crystal  space group  method  formation energy per atom [eV/atom]  observed
CsHgSeF  C2/m  hybrid DFT (HSE06)  -1.44  -
K5Na3O4  I-42m  hybrid DFT (HSE06)  -1.00  -
mercury(II) metavanadate  C2/c  r2SCAN+rVV10  -2.06  -
BaAu3  P63/mmc  DFT (PBE)  -0.48  -
BaFe2P2  I4/mmm  DFT (r2SCAN)  -0.81  -
double perovskite cesium sodium scandium chloride  -  DFT (r2SCAN)  -2.41  -
TiFeRh2  Fm-3m  DFT (r2SCAN)  -0.53  -
CsCuCdSe2  I-4m2  DFT (r2SCAN)  -0.81  -
TlMo2F7  Fm-3m  r2SCAN+U  -2.34  -
Rb2Hg(SeO3)2  R-3m  DFT (r2SCAN)  -1.21  -
Cu3Cd4ThO12  Im-3  DFT (r2SCAN)  -1.10  -
PdSn2  Pa-3  DFT (r2SCAN)  -0.21  PdSn2 (I41/acd): formation enthalpy -150 kJ/mol (at 300 K, by direct drop calorimetry)
Sr2CuPdO4  P21/m  r2SCAN+rVV10  -1.91  -
Li2BaZn2O4  P4/m  DFT (r2SCAN)  -2.03  -
TlHg2InTe4  I-42m  DFT (PBE)  -0.19  -
MgTeO3·6H2O  R3  r2SCAN+D3  -1.26  -